According to PET-MAD-S 1.6 (machine-learned potential), Bi2GaS4I (space group #12) has a compression modulus of 32 GPa.
At the PET-OMat-S (machine-learned potential) level, Hf3TaN (space group #221) shows a V/N of 17.6 Å^3/atom.
At the HSE06 level, rock-salt GaN (space group Fm-3m) shows a calculated minimum vertical band gap of 4.223 eV, a Hill shear modulus of 165.4 GPa, a Young's modulus (Voigt–Reuss–Hill average) of 406.8 GPa, a single-crystal elastic constant C11 of 380.0 GPa, a single-crystal elastic constant C12 of 185.9 GPa and a single-crystal elastic constant C44 of 236.5 GPa. Experimentally, GaN (2H, P63mc) has a band gap of 3.5 eV (2 K, gap at Gamma). Experimentally, GaN (P63mc) has a shear modulus of 123 GPa (isotropic average of measured elastic constants) and a Young's modulus of 295 GPa (nanoindentation).
According to PBEsol, Sn4Zn2S3Se3 (space group #12) (pressure: 4.5 GPa) has a N(E) within ~0.4 eV of E_F of 0.198 states/eV per atom.
At the MACE-MPA-0 (machine-learned potential) level, Cu7Ag2 (space group P-31m) shows a formation enthalpy of 0.09 eV/atom.
At the MACE-MPA-0 (machine-learned potential) level, InPt5Pd2 (space group #139) shows a V/N of 16.0 Å^3/atom.
According to HSE06, LaSc3Co4Ge2Si2 (space group #107) has a N(E) within ~0.4 eV of E_F of 0.309 states/eV per atom.
According to BEEF-vdW, In2S3 (space group R-3c) (+3.6% shear strain between [11-20] and [1-100]) has an electron effective mass of 0.09 m_0.
According to PET-OMat-S (machine-learned potential), TaWCr2C4 (space group #12) has a compression modulus of 243 GPa.
According to r2SCAN, In2PAs (space group P-3m1) (P-3m1 order with 12% unlike pairs) has a N(E) within ~0.4 eV of E_F of 0.330 states/eV per atom.
At the r2SCAN level, InGeP (space group #160) shows a N(E) within ~0.2 eV of E_F of 0.290 states/eV per atom and an average Fermi velocity of 7.970 10⁵ m/s.
According to PBEsol, Ni2CoCuIn2 (space group P3m1) (+3% biaxial strain in the (0001) plane, other dimensions held) has a mean nearest-neighbour (NN) spacing of 2.551 Å, a shortest center-to-vertex distance in the Cu coordination polyhedron of 2.588 Å and a first-shell Cu bond distance (max.) of 2.997 Å.
According to PBEsol, CdHg2Zn2Te5 (space group R3m) has a Hill shear modulus of 16.54 GPa, a Young's modulus (Voigt–Reuss–Hill average) of 44.09 GPa, a single-crystal elastic constant C11 of 65.59 GPa, a single-crystal elastic constant C12 of 33.88 GPa, a single-crystal elastic constant C13 of 29.04 GPa and a single-crystal elastic constant C33 of 81.59 GPa.
According to PBEsol, VSe (space group #194) (ε_biax = -1% in the (0001) plane) (remark: not the ground state) has a N(E) within ~0.2 eV of E_F of 1.055 states/eV per atom, an average Fermi velocity of 2.255 10⁵ m/s, a spin polarization near E_F of 42.43 %, a largest atomic spin magnetic moment of 1.762 μB, a strain energy of 0.863 meV/atom and an average in-plane stress (tensile positive) of -0.692 GPa.
At the OFR2 level, TaW2Ag (space group #225) shows a calculated band-gap energy of 0.00 eV.
At the PBEsol level, IrCo3Al4 (space group #123) shows a lowest zone-center optical phonon frequency (negative if imaginary) of 103.6 1/cm.
According to r2SCAN, In2Sn7 (space group P-31m) has a N(E) within ~0.2 eV of E_F of 0.421 states/eV per atom.
At the vdW-DF3-opt1 level, LaRhAl4Si2 (space group P4/mmm) shows a V/N of 18.0 Å^3/atom.
According to r2SCAN, Au3Mg4 (space group #71) (using the Au3Ag4 cell parameters) has a N(E) within ~0.2 eV of E_F of 0.279 states/eV per atom.
According to N12, CAsF5N2OTe2 (space group P21/c) (remark: doubtful) has a hole effective mass (harmonic mean over directions) of 3.682 m_0.
At the PBEsol level, Ag8In3Bi (space group #160) shows a formation enthalpy of 0.01 eV/atom.
At the rev-vdW-DF2 level, Ti3ReSe8 (space group #164) shows a ρ of 6.312 g cm⁻³, a mean nearest-neighbour (NN) spacing of 2.548 Å, a unit-cell parameter a of 3.504 Å, a cell length c of 23.79 Å and a mean bond length between the Re site and its 6 nearest neighbours of 2.543 Å.
At the HSE06 level, Ti2MnPt2CuAl2 (space group P-4m2) shows a formation enthalpy of -0.70 eV/atom.
According to PBEsol, BaSBr (space group #71) has a lowest zone-center optical phonon frequency (negative if imaginary) of 49.18 1/cm.